RuP4 (ruthenium tetraphosphide) (C2221, No. 20) by HSE06 => volume per atom 15.3 Å^3/atom; vs experiment: RuP4 (P-1): volume = 15.44 Å³/atom (diffraction)
Cd1 Pb2 Se1 Sn3 Te5 (Cm, No. 8) by PET-MAD-S 1.6 (machine-learned potential) => volume per atom 32.3 Å^3/atom
Be1 Hg1 Pb1 Se4 (Aem2, No. 39) by MACE-MPA-0 (machine-learned potential) => volume per atom 28.3 Å^3/atom
Ge3 Mo4 Sn1 (Amm2, No. 38), external pressure of 1 GPa by LAK => volume per atom 21.1 Å^3/atom
Al3 Ga1 N2 P2 (P3m1, No. 156), (11-20) plane strained biaxially by -1.5% by MACE-MPA-0 (machine-learned potential) => volume per atom 15.3 Å^3/atom
La2 Mg1 O2 Pd1 Sb2 (P-4m2, No. 115) by MACE-MPA-0 (machine-learned potential) => volume per atom 21.4 Å^3/atom
alpha-Ta2C (P-3m1), -4.5% biaxial strain in the (10-10) plane by r²SCAN => volume per atom 13.1 Å^3/atom; vs experiment: unstrained Ta2C (P-3m1): volume = 13.77 Å³/atom (293 K, diffraction)
Ge4 S1 Se1 Sn4 Te6 (P-1, No. 2) by PET-MAD-S 1.6 (machine-learned potential) => volume per atom 28.2 Å^3/atom
NbP2 (niobium diphosphide) (C2/m, No. 12) by PET-MAD-S 1.6+D3(BJ) (machine-learned potential) => volume per atom 15.8 Å^3/atom
In3VO7 (R3m), -1% biaxial strain in the (0001) plane by HSE06 => volume per atom 14.7 Å^3/atom
SeO2 (selenium(IV) oxide) (P1, No. 1) by r2SCAN+D3(BJ) => volume per atom 15.7 Å^3/atom; vs experiment: SeO2 (P42/mbc): volume = 14.65 Å³/atom (173 K, diffraction)
XeF2 (xenon difluoride) (I4/mmm, No. 139) by HSE06+D3 => volume per atom 23.0 Å^3/atom
Al3 Te2 (R-3m, No. 166) by MACE-MPA-0 (machine-learned potential) => volume per atom 24.3 Å^3/atom
At2 Cl2 Cs2 Sn1 (I4/mmm, No. 139), external pressure of 2 GPa by HSE06 => volume per atom 40.2 Å^3/atom
Mg2CuHg3O6 (C2/m) by r²SCAN => volume per atom 13.3 Å^3/atom
As2 Fe1 V1 (Pmc21, No. 26) by HSE06 => volume per atom 15.2 Å^3/atom
Fe1 Rh4 Si2 (R-3m, No. 166) by PET-OMat-S (machine-learned potential) => volume per atom 13.9 Å^3/atom
Ba4 Cu1 Pd1 Si6 (Fmm2, No. 42) by SevenNet-0 (machine-learned potential) => volume per atom 25.9 Å^3/atom
O6 Sc1 Sr2 Ta1 (P4/mmm, No. 123), uniaxial [001] strain of +0.5% by r²SCAN => volume per atom 13.4 Å^3/atom
γ-nitrogen (N) by r2SCAN+D3(BJ) (remark: doubtful) => volume per atom 19.1 Å^3/atom
Cd3 Hg1 Se4 (Pm-3m, No. 221) by r²SCAN => volume per atom 23.1 Å^3/atom
Ba1 Nb1 O3 (P63/mmc, No. 194) by GGA-PBEsol => volume per atom 13.9 Å^3/atom; vs experiment: Ba1 Nb1 O3 (Pm-3m): volume = 13.18 Å³/atom (diffraction)
TiW3 (Immm) by GGA-PBEsol => volume per atom 15.6 Å^3/atom
Pd2 S2 Se1 Te1 (P1, No. 1), P1-ordered, unlike-pair fraction 67% by GGA-PBEsol => volume per atom 20.8 Å^3/atom